Within PBEsol, LaIr3Pt2 (P6/mmm) is found to have a near-Fermi-level density of states (DOS, window half-width ≈ 0.2 eV) of 0.821 states/eV per atom, a Hill-averaged shear modulus G_H of 103.6 GPa, a polycrystalline Young's modulus (Hill) of 270.7 GPa, a C11 of 343.5 GPa, a C12 of 176.0 GPa and a C13 of 153.9 GPa. Within LDA, PdGa (P213) (remark: doubtful) is found to have a near-Fermi-level density of states (DOS, window half-width ≈ 0.2 eV) of 0.243 states/eV per atom. TaAu (P4/nmm) (on the lattice of TaPt) was studied in LDA, where its near-Fermi-level density of states (DOS, window half-width ≈ 0.2 eV) equals 0.901 states/eV per atom and its mean carrier speed at the Fermi energy equals 3.042 10⁵ m/s. BaCdAu2Zn (F222) was studied in r2SCAN, where its near-Fermi-level density of states (DOS, window half-width ≈ 0.2 eV) equals 0.409 states/eV per atom. Within r2SCAN+SOC, Y2C electride (R-3m) (+1.5% shear strain between [11-20] and [1-100]) is found to have a near-Fermi-level density of states (DOS, window half-width ≈ 0.2 eV) of 0.771 states/eV per atom and a mean carrier speed at the Fermi energy of 2.296 10⁵ m/s. Within HSE06, HfMnCuRh (F-43m) is found to have a near-Fermi-level density of states (DOS, window half-width ≈ 0.2 eV) of 0.488 states/eV per atom, a DOS spin polarization near E_F of 9.27 % and a highest spin magnetic moment among all atomic sites of 4.415 μB. In the lab, unstrained YCo4Ga (alloy, P6/mmm) shows an ordered moment of 0.7 μB (for Co, 2 K, powder neutron diffraction). Within rMS-RPBEl, YCo4Ga (F-43m) (-3% uniaxial strain along [001], other dimensions held) is found to have a near-Fermi-level density of states (DOS, window half-width ≈ 0.2 eV) of 1.028 states/eV per atom, a DOS spin polarization near E_F of -44.79 %, a highest spin magnetic moment among all atomic sites of 1.183 μB, a total energy per atom referenced to zero strain of 5.421 meV per atom and a uniaxial stress (tension positive) of -5.091 GPa. Nb2ZnCl6 (C2/m) was studied in r2SCAN+D3(BJ)+SOC, where its near-Fermi-level density of states (DOS, window half-width ≈ 0.2 eV) equals 0.295 states/eV per atom. Within r2SCAN-L, Zn4CuGaAs (P4/mmm) is found to have a near-Fermi-level density of states (DOS, window half-width ≈ 0.2 eV) of 0.337 states/eV per atom. eta-AuSn4 (Ccce) (-3% uniaxial strain along [100]) was studied in MVS, where its near-Fermi-level density of states (DOS, window half-width ≈ 0.2 eV) equals 0.370 states/eV per atom. Within HSE06, Ba2CuIrGe6 (Amm2) is found to have a near-Fermi-level density of states (DOS, window half-width ≈ 0.2 eV) of 0.353 states/eV per atom. BaAgSn (Imm2) was studied in PBEsol, where its near-Fermi-level density of states (DOS, window half-width ≈ 0.2 eV) equals 0.394 states/eV per atom, its Hill-averaged shear modulus G_H equals 23.95 GPa, its polycrystalline Young's modulus (Hill) equals 60.79 GPa, its Drude plasma energy ħω_p averaged over directions equals 2.092 eV, its direction-averaged resistivity scaling figure of merit (ρ_0λ) equals 50.43 10⁻¹⁶ Ω m² and its Poisson's ratio (Hill) equals 0.269.